First-principles data

Crystal; Symmetry; Case; Theory; Average volume per atom [Å³/atom]; lab value
V3B2; P4/mbm; +1.6% biaxial strain in the (001) plane; vdW-DF3-opt2; 10; unstrained V3B2 (P4/mbm): volume = 10.02 Å³/atom (diffraction)